Calculated properties

Task: estimate the MACE-MPA-0 (machine-learned potential) result for Ta4NbW (No. 123).
Answer: bulk modulus K 216 GPa

Q: What does WC give for YRuZn2 (No. 139)?
A: The N(E) within ~0.4 eV of EF is 0.379 states/eV per atom.

Task: estimate the LDA result for the (1 1 0) surface of Sc3NiZn2 (No. 123) (9.1-Å-thick slab).
Answer: computed bandgap energy 0.0 eV

Task: estimate the r2SCAN result for the neutral Y self-interstitial in YCuP (No. 194) (calculated in a cell of 24 atoms).
Answer: N(E) within ~0.4 eV of EF 0.316 states/eV per atom

Q: What does DD-r2SCANH give for a neutral H vacancy (site 1 of 3) in SrMg2H6 (P4/mmm) (72-atom cell)?
A: The computed maximum bandgap in the neighbourhood of the Fermi energy is 2.168 eV, the computed highest occupied to lowest unoccupied eigenvalue gap is 2.158 eV, the cell spin magnetic moment is 1 μ_B and the largest on-site spin moment is 0.021 μ_B.

Q: What does vdW-DF3-opt1 give for Y3Ge2 (P4/mbm)?
A: The N(E) within ~0.2 eV of EF is 0.864 states/eV per atom.

Task: estimate the PET-OMAD-S (machine-learned potential) result for Cu2SiSe2S (No. 36).
Answer: aggregate shear-wave velocity VS 2.492 km s⁻¹ and Debye characteristic temperature from elastic data 311.2 K

Task: estimate the PBEsol result for the (11-20) surface of Sc2AsSe (R-3m) (3.8 Å film).
Answer: N(E) within ~0.2 eV of EF 0.701 states/eV per atom

Task: estimate the PBEsol result for NbNi3 (No. 194).
Answer: enthalpy of formation -0.3 eV per atom
When NbNi3 (Pmmn) is measured, the formation enthalpy is -130 kJ/mol, or -0.33 eV per atom (give or take 0.049, by calorimetry).

Task: estimate the PET-OMat-S (machine-learned potential) result for Ga5PAs3Sb (R3m).
Answer: volume per atom 24 Å^3/atom

Q: What does r2SCAN+rVV10 give for a neutral vacant Au site (site 2 of 2) in MnPd12Au3 (No. 123) (relative to the pure elements, supercell of 32 atoms) (remark: doubtful: it includes the strain energy of another functional's geometry)?
A: The ΔEf is 1.8 eV.

Task: estimate the r2SCAN result for a (001) slab of SrMgZn (~8 Å thick, indexed on the ordered crystal's axes, outermost Sr replaced by Eu).
Answer: E_vac − EF 2.3 eV

Task: estimate the PBEsol result for Ta6W5Co (No. 71).
Answer: aggregate shear-wave velocity VS 2.446 km s⁻¹ and Debye characteristic temperature from elastic data 322.7 K

Q: What does HSE06 give for the (1 1 0) surface of VPd2Ag (No. 123) (5.9-Å-thick slab) (remark: doubtful: it includes the strain energy of another functional's geometry)?
A: The surface energy per unit area is 1.5 J/m^2.

Q: What does r2SCAN+rVV10 give for Mo3VSe4Te4 (No. 156)?
A: The enthalpy of formation is -0.5 eV per atom.

Task: estimate the r2SCAN result for CdHgZnS3 (No. 4).
Answer: volume per atom 23 Å^3/atom

Task: estimate the HSE06 result for the (1 0 0) surface of SrAgAl2Si (No. 44) (8.4-Å-thick slab).
Answer: computed bandgap energy 0.0 eV

Q: What does vdW-DF-C09 give for a neutral Sn antisite on the Ge site in SnGe2N4 (No. 122) (relative to the pure elements, supercell of 28 atoms) (remark: doubtful: it includes the strain energy of another functional's geometry)?
A: The ΔEf is 1.0 eV.

Q: What does r2SCAN give for the (10-10) surface of La3AgAl3Ge2 (No. 189) (18.9-Å-thick slab)?
A: The E_vac − EF is 2.4 eV.

Q: What does WC give for the (0 1 0) surface of RbBeCl3 (No. 36) (13.7-Å-thick slab) (remark: doubtful: it includes the strain energy of another functional's geometry)?
A: The surface energy per unit area is 0.1 J/m^2.

Task: estimate the HSE12 result for a 2D sheet of ordered GaTe0.5Se0.5 (No. 12) (1L).
Answer: electron effective mass m* 0.20 mₑ

Q: What does HLE17 give for Rb2NaIrBr6 (No. 164) (remark: doubtful)?
A: The electron effective mass m* is 1.54 mₑ.

Q: What does r2SCAN give for the (1 1 0) surface of Y5CuGa4 (No. 123) (4.9-Å-thick slab)?
A: The mean nearest-neighbour (NN) spacing is 2.943 angstrom, the film thickness measured between the outermost atomic centers is 3.040 angstrom and the shortest nearest-neighbor distance is 2.710 angstrom.

Q: What does PET-OMat-S (machine-learned potential) give for Y2OsNiSi2Ge2 (No. 6)?
A: The enthalpy of mixing ΔH_mix from the Amm2 end members Y2OsNiGe4 and Y2OsNiSi4 is 2.787 meV/atom.

Task: estimate the HSE06 result for the (0 1 0) surface of AgCo2NiF8 (No. 65) (10.2-Å-thick slab) (remark: not the ground state; doubtful: it includes the strain energy of another functional's geometry).
Answer: surface energy per unit area 0.2 J/m^2

Task: estimate the r2SCAN result for CoPtNiSi6 (No. 156).
Answer: N(E) within ~0.4 eV of EF 0.163 states/eV per atom

Q: What does HISS give for a (001) film of ErTiGe (about 8 Å thick, with La for the outermost Er)?
A: The net magnetization is 0.3 μB/atom.

Task: estimate the WC result for the (11-20) surface of ordered Ba0.75Ca0.25 (No. 187) (4.2-Å-thick slab) (remark: doubtful: a label or description may not fit the structure that was computed).
Answer: E_vac − EF 2.3 eV

Q: What does PET-MAD-S 1.6 (machine-learned potential) give for a neutral vacant Ga site in Sc4RuInGa2 (No. 166) (relative to the pure elements, supercell of 32 atoms)?
A: The ΔEf is 1.4 eV.

Task: estimate the PBEsol result for PdAu4In (C2/m).
Answer: N(E) within ~0.4 eV of EF 0.321 states/eV per atom

Task: estimate the PBEsol result for SrRh2Zn (No. 166).
Answer: second-order elastic constant C13 16.02 GPa, second-order elastic constant C33 116.1 GPa, second-order elastic constant C44 9.39 GPa and Voigt-Reuss-Hill Poisson ratio ν_VRH 0.324

Q: What does PBEsol give for MgCuP (No. 129)?
A: The Voigt–Reuss–Hill shear modulus is 48.50 GPa, the VRH-averaged elastic modulus E is 125.3 GPa, the second-order elastic constant C11 is 187.0 GPa, the second-order elastic constant C12 is 28.45 GPa and the second-order elastic constant C13 is 75.91 GPa.